{"compound": "AuPb₃", "space_group": "No. 121", "method": "MN15-L", "DOS near EF (about ±0.4 eV) [states/eV per atom]": 0.470}
{"compound": "ScZnIn", "space_group": "P-62m", "method": "HSE06", "DOS near EF (about ±0.2 eV) [states/eV per atom]": 0.513}
{"compound": "SrCO3", "space_group": "Ama2", "system": "(110) surface, 5.4 Å film", "method": "r2SCAN+D4", "computed direct gap Eg,dir [eV]": 4.273}
{"compound": "γ-GaSe", "space_group": "R3m", "system": "Re substituting for Se (site 2 of 2), 1 in 14", "method": "rVV10", "cell spin magnetic moment [μ_B]": 3}
{"compound": "LaCu2Al3", "space_group": "P6/mmm", "system": "neutral Al-on-Cu antisite, 72-atom cell, from the pure elements", "method": "PBEsol", "ΔEf [eV]": 0.54}
{"compound": "FeIr₂Co₄", "space_group": "No. 38", "method": "PBEsol", "DOS near EF (about ±0.4 eV) [states/eV per atom]": 1.277, "spin polarisation of the electronic states near the Fermi level [%]": -20.19, "highest spin magnetic moment among all atomic sites [μ_B]": 2.558, "mixing enthalpy with respect to I4/mmm Ir₃Co₄ and I4/mmm Fe₃Co₄ [meV per atom]": -18.95}
{"compound": "Sn₂TeSe₆", "system": "neutral Te on the Sn site in a sheet, cell size N_atoms = 27", "method": "r2SCAN", "electron affinity χ [eV]": 4.98}
{"compound": "TiPtSi", "space_group": "No. 186", "system": "neutral Pt on the Si site, cell size N_atoms = 36", "method": "r2SCAN", "DOS near EF (about ±0.4 eV) [states/eV per atom]": 0.412}
{"compound": "monoclinic ScOF", "space_group": "P21/c", "system": "(010) surface, 7.7 Å film", "method": "LDA", "computed bandgap energy [eV]": 2.89}
{"compound": "Re₃SnS₄Te₄", "space_group": "No. 160", "system": "Se incorporated on the S sublattice (next to 3 Re), substituted fraction x = 1/16", "method": "PBEsol", "substitution energy E_sub [eV]": 0.39}
{"compound": "GaBAs2", "space_group": "P3m1", "system": "neutral B-on-Ga antisite (site 1 of 3), 48-atom cell, from the pure elements", "method": "PBEsol", "ΔEf [eV]": 0.42}
{"compound": "(110) Rb₂TcCl₂I₄ surface", "space_group": "No. 12", "system": "18.3 Å thick layer", "method": "r2SCAN", "DOS near EF (about ±0.2 eV) [states/eV per atom]": 1.421}
{"compound": "HfIr₈", "space_group": "No. 139", "method": "SevenNet-l3i5 (machine-learned potential)", "lowest Γ-point phonon frequency excluding acoustic modes (imaginary reported as negative) [cm⁻¹]": 87.07}
{"compound": "(110) Mg₃ZrAu₂ surface", "space_group": "No. 26", "system": "8.1 Å thick layer", "method": "r2SCAN", "DOS near EF (about ±0.2 eV) [states/eV per atom]": 0.537}
{"compound": "Hf2WAl3", "space_group": "R-3m", "method": "HSE06", "DOS near EF (about ±0.4 eV) [states/eV per atom]": 0.428}
{"compound": "TiRh₂Pd", "space_group": "No. 123", "method": "WC", "DOS near EF (about ±0.4 eV) [states/eV per atom]": 0.827}
{"compound": "Mg₅Zn₄", "space_group": "No. 139", "system": "Ga incorporated on the Zn sublattice, substituted fraction x = 1/12", "method": "r2SCAN+D3(BJ)", "DOS near EF (about ±0.4 eV) [states/eV per atom]": 0.307}
{"compound": "Ag8Ge", "space_group": "I4/mmm", "system": "(100) surface, 12.9 Å film", "method": "LDA", "remark": "doubtful: it includes the strain energy of another functional's geometry", "surface energy γ [J/m^2]": 1.28}
{"compound": "K2NiF4-type Ba₂SnO₄", "method": "HSE06", "unit cell dimension a [Å]": 4.152, "lattice parameter c [Å]": 13.26, "experiment": "a = 4.146, c = 13.29 Å (powder X-ray diffraction)"}
{"compound": "ordered SnSe₁.₅Te₀.₅", "space_group": "No. 6", "method": "optB88-vdW", "DOS near EF (about ±0.2 eV) [states/eV per atom]": 0.099}
{"compound": "(001) V₃Ru surface", "space_group": "No. 63", "system": "4.2 Å thick layer", "method": "r2SCAN+SOC", "DOS near EF (about ±0.2 eV) [states/eV per atom]": 1.397}
{"compound": "(101̄0) Hf₆AuAs₂ surface", "space_group": "No. 189", "system": "6.4 Å thick layer", "method": "PBEsol", "DOS near EF (about ±0.2 eV) [states/eV per atom]": 1.082}
{"compound": "Ba3Mg4La", "space_group": "P4/mmm", "system": "Zr substituting for La, 1 in 4", "method": "SevenNet-l3i5 (machine-learned potential)", "substitution energy E_sub [eV]": 0.56}
{"compound": "RbTlI2", "space_group": "R3m", "method": "PBEsol", "me* [m₀]": 0.35}
{"compound": "(112̄0) LaAlWO₆ surface", "space_group": "No. 149", "system": "7.6 Å thick layer", "method": "PET-OMat-S (machine-learned potential)", "surface energy γ [J/m^2]": 1.25}
{"compound": "MgY2S3", "space_group": "P-3m1", "system": "(11-20) surface, 7.6 Å film", "method": "LDA", "E_vac − EF [eV]": 3.02}
{"compound": "Ta₂Se", "system": "neutral vacancy on the Ta sublattice (14-fold site) in a sheet, cell size N_atoms = 54", "method": "optB88-vdW", "E_vac − EF [eV]": 4.02}
{"compound": "Zr₂Zn₃Sn₃", "space_group": "No. 47", "method": "LDA", "DOS near EF (about ±0.4 eV) [states/eV per atom]": 0.465}
{"compound": "Ti₄Fe₂As₃", "space_group": "No. 38", "method": "HSE06", "magnetization M [μB/atom]": 0.56}
{"compound": "Fe₂PtNi", "space_group": "No. 139", "system": "neutral vacancy on the Fe sublattice, 32-atom supercell, referenced to the pure elements", "method": "r2SCAN", "ΔEf [eV]": 1.70}
{"compound": "Pd5Pt3Si", "space_group": "Imm2", "method": "PET-MAD-S 1.6 (machine-learned potential)", "ΘD (elastic) [K]": 209.6}
{"compound": "Y₂Rh₂In", "space_group": "No. 71", "method": "WC", "DOS near EF (about ±0.2 eV) [states/eV per atom]": 0.622}